Computed values

crystal & space group & case & expt. & theory & calculated band gap [eV] \\
\hline
Cu3Sc3SiSe8 & P-4 & - & - & RS-DDH & 2.25 \\
InGaP2 & P3m1 & - & InGaP2 (alloy, F-43m): band gap = 1.9 eV (295 K) & DFT-LDA & 0.62 \\
YCuNiP2 & I-4m2 & - & - & GGA-PBEsol & 0.00 \\
Ba2InTaO6 & Fm-3m & - & - & HSE & 5.95 \\
ordered Cd0.75Zn0.25Se & Amm2 & shear strain of +2.4% between the [010] and [100] directions & - & r²SCAN & 1.07 \\
ordered Cd0.25Hg0.75S & P-43m & - & - & HSE03 & 0.63 \\
Sr2PbO4-type Cd2SnO4 & - & ε = +2.25% along [001], all other strain components zero & - & HSE & 1.96 \\
ZnSe & R3m & - & ZnSe (phase not stated): band gap = 2.82 eV (direct (Γ), extrapolated to 0 K) & DFT-LDA & 1.24 \\